According to HSE06@PBE, a sheet of WSSe (remark: doubtful) has an ionization potential of 6.00 eV.

According to PBE+D3(BJ), the (11-20) face of BrCl3Mg2 [P-6m2] (10.8 Å slab) has a calculated bandgap energy of 3.02 eV.

At the HSE06 hybrid DFT level, the (11-20) surface of Al2PAs [R3m] (9.9 Å film) shows an electron affinity (EA) of 4.47 eV.

At the PBE+D3(BJ) level, a sheet of In6SSe4Te [Cm] (1-layer) shows an average distance from each atom to its closest neighbor of 2.677 Å, a vertical distance between the top and bottom atoms of 12.44 Å, a lattice parameter a of 4.099 Å and a b-axis length of 11.53 Å.

According to AM05, the (110) face of L10 FePd (3.8 Å slab) has a magnetic moment per atom of 1.74 μB per atom.

At the DFT (PBEsol) level, the (11-20) face of C2SiTi [R3m] (4.8 Å slab) shows an ionization potential of 4.22 eV.

According to DFT (PBE), InPbPt5 [P4/mmm] has a lattice parameter a of 4.020 Å and a cell parameter along the c axis of 8.057 Å.

According to DFT (PBEsol), a sheet of Bi2Te3 has an ionization potential of 5.39 eV.

In experiments on SiO2 (amorphous), the electron affinity is 0.9 eV (300 K, approximate). At the r2SCAN meta-GGA level, the (100) surface of α-cristobalite SiO2 [P41212] (10.1 Å film) shows an electron affinity (EA) of 4.99 eV.

According to DFT (PBE), the (001) face of C2Mg [I4/mmm] (8.4 Å slab) has a calculated minimum direct band gap of 2.762 eV.

According to DFT-LDA, the point defect B_P in pyrite-type P2Si (substituted fraction x = 1/16) has an energy of substitution of 1.85 eV.

Experiment gives the (110) surface of Mo (Im-3m) a work function of 4.95 eV ((110) face). At the r2SCAN+D3(BJ)-ATM+SOC level, the (110) face of Mo (6.7 Å slab) shows a WF of 4.71 eV.

According to DFT (PBEsol), O9Sr3Ti2Zr [Cmmm] (remark: doubtful: it includes the strain energy of another functional's geometry) has an enthalpy of formation of -3.26 eV atom⁻¹.

At the rev-vdW-DF2 level, the neutral point defect As_Bi in AsBiGa2 [P-4m2] (32-atom cell, chemical potentials of the pure elements) (remark: doubtful: it includes the strain energy of another functional's geometry) shows an E_f of -0.68 eV.

According to DFT (PBE), the (010) face of alumotantite (AlO4Ta) (11.3 Å slab) has an electron affinity (EA) of 3.64 eV.

At the PET-OMat-S+D3(BJ) (machine-learned potential) level, the neutral point defect Vac_Hf (site 2 of 2) in Hf3Se8Zr [C2/m] (24-atom cell, chemical potentials of the pure elements) shows an E_f of 7.07 eV.

According to DFT (PBEsol), the (100) face of CGe2Si2Sn [Imm2] (5.6 Å slab) has a mean density of states in a window of roughly ±0.2 eV centred on EF of 0.304 states/eV per atom.

At the r2SCAN+D3(BJ) level, the point defect I_Te (9-fold site) in S6TaTe2W3 [P3m1] (substituted fraction x = 1/6) (remark: doubtful) shows a mean density of states in a window of roughly ±0.4 eV centred on EF of 0.170 states/eV per atom.

According to r2SCAN+rVV10, the point defect Cl_O (site 1 of 5) in GeO7SiY2 [Cm] (substituted fraction x = 1/21) (remark: doubtful: it includes the strain energy of another functional's geometry) has an energy of substitution of 3.91 eV.

According to DFT (PBEsol), the (100) face of SeTi [Pnma] (9.6 Å slab) has a surface energy γ of 1.41 J m-2.

At the DFT (PBE) level, the neutral point defect Nb_i in NbO8TaY2 [C2] (24 atoms per supercell) shows a largest atomic shift in the host crystal of 0.281 Å.

According to rev-vdW-DF2, Cl substituting for Se (site 1 of 4) in MoSeTe [Pm] (1 in 8) has an energy of substitution of -0.59 eV.

At the PBE+D3(BJ) level, the (11-20) face of AlInMgO4 [R3m] (8.3 Å slab) shows an ionization potential of 5.60 eV.

According to PBE+D3(BJ), a sheet of S3Sb4Se3 [P2/m] (2 layers thick) has an ionization potential of 5.29 eV.

At the DFT (PBE) level, the (001) surface of SnOS [P213] (11.5 Å film) shows an electron affinity (EA) of 5.17 eV.

At the PBE+D3(BJ) level, a neutral W vacancy in VWS4 [P-6m2] (24-atom cell) shows a mean outward displacement of first-shell atoms from the defect site of 0.002 Å and a largest atomic shift in the host crystal of 0.066 Å.

According to DFT (PBE), a neutral Sr interstitial in SrBr2 [Pnma] (24-atom cell, Br-rich) has an E_f of 8.65 eV.

At the DFT (PBE) level, a (0001) film of Mg3Sn (≈13-Å-thick layer) shows a mean density of states in a window of roughly ±0.2 eV centred on EF of 0.410 states/eV per atom.

According to MACE-MPA-0 (machine-learned potential), FeLa4MnRu2Si4 [I-42m] has an enthalpy of formation of -0.66 eV atom⁻¹.

According to optB88-vdW, the point defect W_Mo (site 3 of 4) in Mo4NbTa2 [Fmm2] (25% W-doped) has a mean density of states in a window of roughly ±0.4 eV centred on EF of 0.657 states/eV per atom.

At the PBE+D3(BJ) level, Bi3SbTe6 [Cm] shows an enthalpy of formation of -0.20 eV atom⁻¹.

According to DFT (PBEsol), Co4SiGe [P21/m] has a magnetic moment per atom of 0.17 μB per atom.